{"formula": "MnCrF5", "sg": "C2/c", "xc": "HSE06", "calculated band gap [eV]": 3.74}
{"formula": "TaP", "sg": "Fm-3m", "xc": "PET-OMAD-S (machine-learned potential)", "bulk modulus [GPa]": 195, "measured": "TaP (I41md): bulk modulus = 225 GPa (synchrotron XRD in a diamond anvil cell)"}
{"formula": "InSc3N3Sb", "sg": "#156", "xc": "rMS-RPBEl", "remark": "doubtful: it includes the strain energy of another functional's geometry", "energy of formation [eV/atom]": -0.99}
{"formula": "Na4K2I5Cl", "sg": "C2/m", "case": "+2.4% shear strain between [010] and [001]", "xc": "HSE06", "mean distance to the nearest neighbour [Å]": 3.155, "shortest distance from K to its first shell of neighbours [Å]": 3.089, "longest distance from K to its first shell of neighbours [Å]": 3.488}
{"formula": "CaLaY2Te4", "sg": "#10", "case": "-0.8% [001] uniaxial strain", "xc": "r²SCAN", "calculated band gap [eV]": 0.00}
{"formula": "CSe2", "sg": "#136", "xc": "HSE06", "calculated band gap [eV]": 2.91}
{"formula": "CoPt3Ni2Ti3", "sg": "#44", "xc": "r²SCAN", "energy of formation [eV/atom]": -0.11}
{"formula": "PtNiGeSi", "sg": "#99", "xc": "HSE06", "remark": "doubtful: it includes the strain energy of another functional's geometry", "energy of formation [eV/atom]": -0.42}
{"formula": "RaSb2O6", "sg": "#162", "xc": "PBEsol", "lowest optical phonon at the zone centre (negative if imaginary) [cm⁻¹]": 76.63, "mean electronic relative permittivity": 3.488, "long-wavelength refractive index (mean over directions)": 1.868, "birefringence (extraordinary less ordinary index)": -0.132}
{"formula": "CsAu", "sg": "Pm-3m", "case": "at 8 GPa", "xc": "rev-vdW-DF2", "hole mass (harmonic mean over directions) [m_e]": 0.046}
{"formula": "MoCu3", "sg": "#59", "xc": "PBEsol", "volume [Å³/atom]": 12.4}
{"formula": "Nb2Fe3Sn2", "sg": "R3m", "xc": "AM05", "calculated band gap [eV]": 0.45}